Computed values

Compound	Space group	experimental value	Method	Volume [Å³/atom]
Hf3V2O8	P2/c	-	HSE06	11.8
ZrSiSe4	Cmcm	-	r2SCAN+rVV10	25.0
BiTeS4	C2	-	r2SCAN+rVV10	24.9
BaAu2O2	I41/amd	-	r2SCAN	19.1
ZnTaN2	R-3m	-	r2SCAN	12.5
ZnIn2GeN4	Pna21	-	r2SCAN	13.3
MgZnTe2	I-42d	-	r2SCAN	31.1
BaSrCu2S3	I4mm	-	r2SCAN	25.3
Y2CoTi2N5	C2/m	-	r2SCAN	11.9
MgHfMn2	Pmc21	-	r2SCAN	17.6
Ba3GaTiN4	C2	-	r2SCAN	20.2
LiScGeS4	Pnma	-	r2SCAN+rVV10	20.4
MnFeGe2	P6/mmm	-	r2SCAN	14.9
copper molybdate	Pnma	CuMoO4 (P-1): volume 12.68 Å³/atom (diffraction)	r2SCAN+U+rVV10	13.0
FeIn4Si5	P63/mmc	-	r2SCAN	19.8
YRuO4	P21/c	-	r2SCAN	12.0